Na2PdNpO6 (space group R-3) by r²SCAN → atomic volume 12 Å³ per atom
monoclinic Rb2Sm2US6 (space group C2/m, no. 12) by r2SCAN+rVV10 → atomic volume 30 Å³ per atom
monoclinic NaCuF4 (space group P2_1/c, no. 14) by r²SCAN → atomic volume 12 Å³ per atom
monoclinic ordered Ba0.6Sr0.4 (space group P2_1/m, no. 11) by r²SCAN → atomic volume 63 Å³ per atom
trigonal Cu10GaAl6 (space group P-31m, no. 162) by r²SCAN → atomic volume 13 Å³ per atom
orthorhombic Fe5Zn2B2 (space group Cmce, no. 64) by r²SCAN → atomic volume 11 Å³ per atom
tetragonal ZrNi15Zn4 (space group P4/mmm, no. 123) by r²SCAN → atomic volume 11 Å³ per atom
BaPuO2N (space group P4/mmm) by r²SCAN → atomic volume 16 Å³ per atom
cubic Ti2MoIr (space group Fm-3m, no. 225) by r²SCAN → atomic volume 15 Å³ per atom
orthorhombic Cu3Au5 (space group Cmmm, no. 65) by r²SCAN → atomic volume 15 Å³ per atom
BaMgCdF6 (space group Imma) by r²SCAN → atomic volume 14 Å³ per atom
tetragonal MgAu6Sn (space group P4/mmm, no. 123) by r²SCAN → atomic volume 18 Å³ per atom
Y3NiZn3Ge2 (space group P-62m) by r²SCAN → atomic volume 19 Å³ per atom
monoclinic Ag2Au3Ge (space group P2_1/m, no. 11) by r²SCAN → atomic volume 18 Å³ per atom
tetragonal Fe3Ni (space group P4/mmm, no. 123) by r²SCAN → atomic volume 12 Å³ per atom
tetragonal Zr2MnPt3Si4 (space group P-4m2, no. 115) by r²SCAN → atomic volume 16 Å³ per atom
cubic Sr2CaWO6 by r²SCAN → atomic volume 14 Å³ per atom [lab value: Sr2CaWO6 (P21/c): volume = 13.84 Å³/atom (293 K, diffraction)]
rhombohedral Ba8RhAs3I4 (space group R-3m, no. 166) by r2SCAN+rVV10 → atomic volume 40 Å³ per atom
tetragonal Y3MgRh2 (space group P4/mmm, no. 123) by r²SCAN → atomic volume 23 Å³ per atom
K2ThSnTe4 (space group P2/m) by r2SCAN+rVV10 → atomic volume 37 Å³ per atom
orthorhombic ordered Na0.5Li0.5TbSe2 (space group Imma, no. 74) by r²SCAN → atomic volume 25 Å³ per atom
NbIrP (space group Pnma) by r²SCAN → atomic volume 14 Å³ per atom
monoclinic Pt6Ge5 (space group P2_1/m, no. 11) by r²SCAN → atomic volume 17 Å³ per atom
rhombohedral InCr2VO6 (space group R3, no. 146) by r2SCAN+U → atomic volume 11 Å³ per atom